DFT results

According to r2SCAN50, delafossite CuGaO2 has a computed minimum direct band gap of 7.694 eV. Measurements on CuGaO2 (Pna21) find a band gap of 1.47 eV (powder, diffuse reflectance absorption edge).

At the WC level, TiAl3-type Pd3Ta shows a D(E) averaged from about 0.2 eV below to about 0.2 eV above EF of 0.361 states/eV per atom and a Fermi velocity averaged over the Fermi surface of 5.263 10⁵ m/s.

At the DFT-LDA level, Al2As2BP [I-4m2] shows a formation energy from the elements of -0.21 eV per atom.

At the optB88-vdW level, ordered InAs0.25Sb0.75 [Pmm2] shows a formation energy from the elements of -0.11 eV per atom.

At the PET-MAD-S 1.6 (machine-learned potential) level, InLiS2 [P3m1] shows a formation energy from the elements of -1.11 eV per atom.

According to r2SCAN meta-GGA, CaCl4CsRb [I4mm] (-1.2% (001) biaxial strain) has an a-axis lattice constant of 5.289 angstrom, a cell parameter along the c axis of 17.04 angstrom, a ρ of 2.788 g/cc, a mean nearest-neighbour distance of 2.871 angstrom, a shortest Rb–X distance (X in the first shell) of 3.342 angstrom and a longest Rb–neighbour distance in the first coordination sphere of 3.750 angstrom.

According to DFT-LDA, ordered InP0.25As0.75 [Pm] has a formation energy from the elements of -0.19 eV per atom.

According to r2SCAN meta-GGA, ordered Sc0.5Ga0.25Al0.25N [P4/mmm] (under an applied pressure of 7.5 GPa) has a computed E_gap of 0.98 eV.

According to HSE06 hybrid DFT, HgTe [Pmmn] has a computed minimum direct band gap of 0.476 eV. In experiments on HgTe (zincblende, F-43m), the band gap is 0.0 eV (298 K, zero-gap, direct).

At the r2SCAN meta-GGA level, ordered Mg0.5Zn0.5S0.25Se0.75 [P3m1] (+2% uniaxial deformation along [11-20], cell otherwise fixed) shows a lowest ω_opt(Γ) (< 0 if imaginary) of 41.23 1/cm, an average high-frequency dielectric constant of 5.067 and a long-wavelength index of refraction (isotropic average) of 2.251.

At the DFT-LDA level, InGa3P2Sb2 [P-4m2] (remark: without LO-TO splitting) shows an ω_max(Γ) of 328 1/cm.

At the HSE06 hybrid DFT level, NiWZr2 [P4/mmm] shows a V/N of 17.6 Å^3/atom.